Calculated properties

Formula & Symmetry & System & expt. & Theory & Remark & Work function Φ [eV] \\
\hline
GeSb2Se4(11-20) surface & R-3m & 5.8 Å slab & - & vdW-DF-C09 & - & 5.19 \\
Ta2VC3(010) surface & Immm & 10.9 Å slab & - & GGA-PBE & - & 3.98 \\
Pt3SSe2Te3 & P3m1 & freestanding sheet, 1L & - & PBE+D3(BJ) & doubtful & 4.96 \\
MnNi3 & - & (111) film, about 8 Å thick, with Pd for the outermost Ni & - & WC & - & 5.16 \\
LiGe(001) surface & I41/amd & 17.1 Å slab & - & GGA-PBE & - & 3.11 \\
fluorite-type cobalt disilicide(111) surface & - & 15.5 Å slab & CoSi2 (Fm-3m): work function = 4.4 eV (approximate mid-value of reported values) & GGA-PBE & - & 5.09 \\
PtNiGeSi & P21/m & (010) surface, 5.4 Å film & - & GGA-PBE & - & 4.69 \\
Ti2SiGe & C2/m & (100) surface, 4.3 Å film & - & r²SCAN & - & 3.64 \\
palladium diantimonide(001) surface & C2/c & 9.0 Å slab & - & HSE03 & - & 4.64 \\
KCO2(010) surface & Pbam & 5.5 Å slab & - & GGA-PBEsol & - & 3.75 \\
alpha-titanium(0001) surface & P63/mmc & 6.9 Å slab & work function = 4.45 eV ((0001) face) & GGA-PBEsol & - & 4.55 \\
Nb2CN(110) surface & P4/mmm & 8.8 Å slab & - & DFT-LDA & - & 3.78 \\